formula & symmetry & case & method & remark & result & measured \\
\hline
cubic MoPd$_{12}$ & Im$\bar{3}$ & neutral Mo interstitial ($\mathrm{Mo_{i}}$), Pd-rich limit, 26-atom supercell & DFT (PBEsol) & - & ΔE$_f$ 2.33 eV & - \\
orthorhombic CuIr$_2$Mg$_3$ & Cmmm & - & hybrid DFT (HSE06) & doubtful: it includes the strain energy of another functional's geometry & E$_{form}$ -0.36 eV per atom & - \\
monoclinic Cd$_6$S$_5$Se & P2/m & P replacing S ($\mathrm{P_{S}}$) (site 3 of 3), 1/10 substitution & DFT (PBEsol) & - & substitution energy E$_{sub}$ 1.95 eV & - \\
orthorhombic Al$_3$CoIrNi & Amm2 & - & SevenNet-l3i5 (machine-learned potential) & without LO-TO splitting & maximum zone-center phonon frequency (no LO-TO splitting) 380 1/cm & - \\
(100) tetragonal SSe$_2$Zn$_3$ surface & I$\bar{4}$m2 & thickness t = 7.8 Å & DFT (r2SCAN) & - & VBM depth below vacuum 6.03 eV & - \\
cubic RuTa$_3$ & Fm$\bar{3}$m & - & DFT (PBEsol) & - & computed energy band gap 0.00 eV & - \\
(100) orthorhombic dicopper tin trisulfide surface & Cmc2$_1$ & thickness t = 11.4 Å & hybrid DFT (HSE06) & - & VBM depth below vacuum 5.59 eV & Cu2SnS3 (Cc): ionisation energy 5.18 eV (powder, photoemission yield spectroscopy) \\
Pd10AgAu & P4/mmm & - & r²SCAN+SOC & - & density of states within about 0.4 eV of the Fermi energy 1.347 states/eV per atom & - \\
orthorhombic Ca$_2$Ga$_4$GeSn & Cmmm & - & DFT (r2SCAN) & - & density 5.393 g/cc; average nearest-neighbor distance 3.049 Å; mean bond length at the Sn site for 12-fold coordination 3.128 Å; mean bond length at the Ge site for 12-fold coordination 3.086 Å & - \\
rhombohedral O$_9$PbTi$_8$ & R3m & small pair separation & r²SCAN+SOC & doubtful: it includes the strain energy of another functional's geometry & E$_{int}$ of the pair (< 0 for attraction) 0.067 eV & - \\
trigonal chromium selenide bromide & P3m1 & sheet, thickness 1 layer & hybrid DFT (HSE06) & - & magnetic moment per atom 1.00 μB/atom & - \\
Sr3Au2In7 & C2/m & (100) surface, 15.0 Å film & r²SCAN+rVV10 & - & computed energy band gap 0.00 eV & - \\
monoclinic Hf$_4$N$_4$TiV & Cm & - & DFT (r2SCAN) & - & shear sound speed (polycrystalline) 3.490 km s⁻¹; Debye temperature (elastic) 493.5 K & - \\
orthorhombic Hf$_2$N$_2$Se & Immm & - & hybrid DFT (HSE06) & - & computed minimum vertical band gap 2.940 eV & - \\
(100) tetragonal BrCl$_2$RbSr surface & P4/mbm & thickness t = 7.6 Å & hybrid DFT (HSE06) & - & surface energy 0.20 J/m^2 & - \\
monoclinic Al$_5$Au$_7$ & C2/m & Hg replacing Al ($\mathrm{Hg_{Al}}$) (12-fold site), 1/15 substitution & DFT (PBEsol) & - & density of states within about 0.4 eV of the Fermi energy 0.274 states/eV per atom & - \\
Ag2CdGeTeS3 & P1 & - & PET-OMat-S (machine-learned potential) & - & volume 25.8 A^3/atom & - \\
triclinic C$_{16}$Ge$_2$K$_6$N$_{18}$Pt$_3$ & P1 & small pair separation & hybrid DFT (HSE06) & - & computed largest energy gap near the Fermi level 3.835 eV; computed ε(lowest unoccupied) − ε(highest occupied) 3.835 eV; E$_{int}$ of the pair (< 0 for attraction) 0.018 eV & - \\
rhombohedral Cr$_3$GaSe$_8$Zn$_2$ & R$\bar{3}$m & - & DFT (r2SCAN) & not the ground state & lattice parameter a 7.476 Å; lattice parameter c 18.32 Å & - \\
monoclinic Sn$_5$Te$_6$ & C2/m & Sb replacing Sn ($\mathrm{Sb_{Sn}}$) (site 1 of 3), 1/15 substitution & optB88-vdW & - & density of states within about 0.4 eV of the Fermi energy 0.500 states/eV per atom & - \\
monoclinic B$_3$Nb & C2/c & Ta replacing Nb ($\mathrm{Ta_{Nb}}$), dopant: Ta, 25% & PBEsol+DMFT & - & maximum PM-phase persistent d-shell moment 0.073 μ_B; largest equal-time local magnetic moment of any d shell 1.676 μ_B & - \\
Nb8Ru & - & (101) film, about 9 Å thick ({310} on the underlying cubic axes), with Ta for the outermost Nb & DFT (PBEsol) & - & computed energy band gap 0.00 eV & - \\
orthorhombic Ga$_2$SeTe & Pnma & sheet, thickness of 2 layers & DFT (LDA) & - & VBM depth below vacuum 5.21 eV & - \\
rhombohedral CuRh$_2$Sc$_4$Zn & R$\bar{3}$m & neutral Sc-site vacancy ($\mathrm{V_{Sc}}$) (8-fold site), supercell size: 32 atoms & r²SCAN+D3(BJ) & - & density of states within about 0.4 eV of the Fermi energy 0.612 states/eV per atom & - \\
orthorhombic CuRb$_2$S$_4$Ta & Fddd & neutral S-site vacancy ($\mathrm{V_{S}}$), 32 atoms per supercell, pure elements as reference & DFT (LDA) & doubtful: it includes the strain energy of another functional's geometry & ΔE$_f$ 4.06 eV & - \\
tetragonal CaLaP$_2$Pd$_5$ & P4/mmm & - & HISS & - & density of states within about 0.4 eV of the Fermi energy 0.151 states/eV per atom & - \\
Cu3PSe4 & I-42m & Ge substituting for P, 1 in 4 & DFT (r2SCAN) & - & lattice parameter a 5.497 Å; lattice parameter c 10.92 Å; doped-site bond distance d$_{avg}$, averaged over the 4 nearest neighbours 2.390 Å; relative change in volume per atom 0.824 % & - \\
triclinic Al$_2$As$_5$Ga$_6$N$_3$ & P1 & C replacing N ($\mathrm{C_{N}}$) (site 2 of 3), 1/6 substitution & DFT (PBEsol) & - & substitution energy E$_{sub}$ 1.94 eV & - \\
tetragonal AgCRuY$_2$ & P4/mmm & Zr replacing Y ($\mathrm{Zr_{Y}}$), 1/12 substitution & optB88-vdW & - & density of states within about 0.4 eV of the Fermi energy 0.452 states/eV per atom & - \\
(010) monoclinic AsGa$_4$InSb$_4$ surface & Cm & thickness t = 8.6 Å & hybrid DFT (HSE06) & - & computed minimum vertical band gap 1.443 eV & - \\
TaNiAgAl & F-43m & Mn substituting for Ni, 1 in 8 & DFT (PBEsol) & - & substitution energy E$_{sub}$ 0.14 eV & - \\
(110) monoclinic FLa$_2$NSe surface & C2/m & thickness t = 15.1 Å & DFT (r2SCAN) & - & surface energy 0.91 J/m^2 & - \\